DFT results

cubic spinel ZnAl2S4 was studied in DFT (r2SCAN), where its mean atomic volume equals 17.9 Å³ per atom. As measured, it has a volume of 17.88 Å³/atom (diffraction).